WMoSe$_{3}$Te, 2D form, +1.5% uniaxial strain in its plane, at right angles to a shortest lattice vector | HSE06@PBE | theoretical band gap E$_{g}$: 1.76 eV
ordered InTe$_{0.5}$Se$_{0.5}$, 2D form, +1% biaxial strain in its plane | rSCAN (remark: doubtful) | E$_{vac}$ − E$_{VBM}$: 5.77 eV
laffittite (AgHgAsS$_{3}$), -1.6% biaxial strain in the (010) plane | HSE06@PBE | theoretical band gap E$_{g}$: 2.12 eV [lab value: unstrained AgHgAsS3 (Cc): band gap = 1.9 eV (powder)]
MgZn$_{4}$Se$_{3}$Te$_{2}$ (R3m) | PET-OMat-S (machine-learned potential) | B$_{0}$: 47 GPa
LiAgH2 (Pmn21) | SevenNet-0 (machine-learned potential) | atomic volume: 10.2 A^3/atom
CoAl$_{3}$ (P4$_{2}$/mnm) | SevenNet-l3i5 (machine-learned potential) | stiffness matrix element C44: 44.80 GPa
B2 TiRu (Pm-3m), +1.6% biaxial strain in the (110) plane | SevenNet-l3i5 (machine-learned potential) | E(ε) − E(0): 6.444 meV per atom | average in-plane normal stress (+ tensile, − compressive): 4.332 GPa
B2 CoAl (Pm-3m), -2% biaxial strain in the (001) plane | PBE | lowest Γ-point phonon frequency excluding acoustic modes (imaginary reported as negative): 337.1 cm⁻¹
Cd$_{2}$CuO$_{3}$ (Immm), +1% biaxial strain in the (100) plane | PBEsol | lattice parameter along the a axis: 3.134 Å | b: 3.799 Å | lattice parameter c: 12.25 Å | density: 7.660 g/cm^3 | nearest-neighbor distance averaged over all atoms: 2.052 Å | minimum first-shell coordination distance d$_{min}$ of Cu: 1.899 Å
In$_{2}$AlP$_{2}$As (Cm) | PBEsol | longitudinal wave speed c$_{L}$ in a polycrystal: 5.069 km/s | isotropic aggregate V$_{S}$: 2.773 km/s | elastic Debye temperature θ$_{D}$: 317.3 K
Sc$_{3}$Ni$_{4}$Ge$_{2}$Si$_{2}$ (Immm) | PBE | maximum local spin moment: 0.000 Bohr magnetons
Sr$_{2}$ZrSnO$_{6}$ (I4/m) | GLLB-SC | theoretical band gap E$_{g}$: 7.01 eV